Calculated properties

Task: estimate the HSE06 result for Pb2HgO2Cl2 (space group C2/m) (+2.4% biaxial strain in the (010) plane).
Answer: theoretical minimum direct energy gap 3.705 eV and median optical transition energy 7.364 eV

Q: What does CAM-B3LYP give for PbAl2SnO6 (space group Amm2)?
A: The theoretical minimum direct energy gap is 5.660 eV and the median optical transition energy is 11.89 eV.

Q: What does B3PW91 give for ZrHgS2 (space group R-3m)?
A: The theoretical minimum direct energy gap is 1.155 eV.

Q: What does evGW0@r2SCAN give for dolomite CaMgC2O6 (space group R-3)?
A: The theoretical minimum direct energy gap is 9.863 eV.

Task: estimate the HSE06 result for Ca2CdZnO2S2 (space group P3m1).
Answer: theoretical minimum direct energy gap 3.147 eV

Q: What does HSE06 give for BeZn3SeTe3 (space group Amm2)?
A: The theoretical minimum direct energy gap is 2.082 eV and the reciprocal of the direction-averaged inverse hole effective mass is 0.279 m0.

Task: estimate the rVV10 result for CH4P2O (space group P-421m) (at 3 GPa).
Answer: theoretical minimum direct energy gap 1.835 eV

Task: estimate the HSE06 result for La4Cu4O4SSe3 (space group P4mm) (+0.8% uniaxial strain along [110]).
Answer: theoretical minimum direct energy gap 2.760 eV and reciprocal of the direction-averaged inverse hole effective mass 0.639 m0

Task: estimate the HSE12 result for CdClI (space group P21/m) (+3.6% uniaxial strain along [001], other dimensions held).
Answer: theoretical minimum direct energy gap 3.694 eV

Q: What does HSE12 give for LiAg2MoO3F3 (space group R3) (on the lattice of Na2LiMoO3F3)?
A: The theoretical minimum direct energy gap is 4.198 eV.

Task: estimate the HSE06@PBE result for MgZn5S3Te3 (space group P3m1).
Answer: theoretical minimum direct energy gap 1.302 eV

Task: estimate the HSE06 result for Pb2ZrSnO6 (space group Pmm2) (+1% biaxial strain in the (001) plane).
Answer: theoretical minimum direct energy gap 3.918 eV, reciprocal of the direction-averaged inverse hole effective mass 0.977 m0, E_strained − E_unstrained 2.515 meV/atom and mean in-plane stress (negative in compression) 2.801 GPa

Task: estimate the HSE06+D3(BJ) result for CH7F5N6O2S (space group P-1).
Answer: theoretical minimum direct energy gap 5.152 eV

Task: estimate the HSE06@PBE result for RbGaHf2O6 (space group P4/mmm) (+3% biaxial strain in the (110) plane).
Answer: theoretical minimum direct energy gap 3.444 eV

Q: What does HSE06 give for La2Mo4O15 (space group P21/c) (+1% biaxial strain in the (001) plane, other dimensions held)?
A: The theoretical minimum direct energy gap is 4.724 eV.

Task: estimate the GW (G0W0@r2SCAN) result for AlGa3S4I4 (space group Cm).
Answer: theoretical minimum direct energy gap 3.148 eV

Task: estimate the HSE12s result for KAgF2 (space group Pmma).
Answer: theoretical minimum direct energy gap 3.632 eV

Task: estimate the N12-SX result for a freestanding sheet of Ge2SeTe (+1.5% biaxial strain in its plane) (remark: doubtful: it relaxed to a cell whose proportions differ from the given one's by over 8%).
Answer: theoretical minimum direct energy gap 1.425 eV, E_strained − E_unstrained 2.240 meV/atom and average in-plane stress (tensile positive) 0.631 N/m

Q: What does GW (G0W0@PBE) give for MgZn3STe3 (space group Amm2) (+1% uniaxial strain along [100])?
A: The theoretical minimum direct energy gap is 1.367 eV.

When GaP0.6As0.4 (alloy, F-43m) is measured, the smallest direct gap is 2.16 eV (polycrystal, 1e+17 carriers per cm³, 300 K, electroreflectance).
Task: estimate the HSE06 result for Ga5P3As2 (space group C2) (+3.38% shear strain between [010] and [001]).
Answer: theoretical minimum direct energy gap 1.981 eV, E_strained − E_unstrained 5.095 meV/atom and tangential stress 2.262 GPa

Task: estimate the DSH result for C2H6Cl5TaTe (space group Cmc21).
Answer: theoretical minimum direct energy gap 3.955 eV

Q: What does BEEF-vdW give for platinum(IV) fluoride (PtF4) (space group I41md)?
A: The theoretical minimum direct energy gap is 1.434 eV.

Task: estimate the r2SCAN result for MgAl2TiO6 (space group P-3m1) (remark: doubtful: the gap is so narrow that the bands may be crossed or inverted).
Answer: theoretical minimum direct energy gap 0.045 eV

Q: What does HSE06+D3(BJ) give for AsTe2 (space group C2/m) (-3% uniaxial strain along [100]) (remark: doubtful: the k-points may have missed a band edge, or a crossing of bands)?
A: The theoretical minimum direct energy gap is 0.765 eV.

Q: What does r2SCAN give for BaCa5O6 (space group C2/m) (on the lattice of BaSr5O6)?
A: The theoretical minimum direct energy gap is 3.842 eV.

In experiments on CdTiO3 (Pnma), the band gap is 2.8 eV (powder, diffuse reflectance).
Q: What does PBEsol give for cadmium metatitanate (CdTiO3) (space group I4/mcm)?
A: The theoretical minimum direct energy gap is 1.803 eV.

Q: What does HSE06 give for Ca3YNP2 (space group Immm) (on the lattice of Ca3LaNP2)?
A: The theoretical minimum direct energy gap is 1.773 eV.

Task: estimate the r2SCAN result for La2MoWN6 (space group R3).
Answer: theoretical minimum direct energy gap 1.685 eV

As measured, unstrained CuAlS2 (I-42d) has a band gap of 3.4 eV.
Q: What does PBEsol give for chalcopyrite copper aluminium disulphide (space group I-42d) (+2% biaxial strain in the (110) plane, other dimensions held)?
A: The theoretical minimum direct energy gap is 1.535 eV.

Q: What does HSE06 give for K5PdAgO2 (space group P4/mmm)?
A: The theoretical minimum direct energy gap is 1.047 eV.

Task: estimate the PBEsol result for GaAl2Sb3 (space group P3m1).
Answer: theoretical minimum direct energy gap 0.478 eV

Task: estimate the HSE06 result for Ba3SrNi4O8 (space group Imm2) (-0.5% uniaxial strain along [001]).
Answer: theoretical minimum direct energy gap 2.970 eV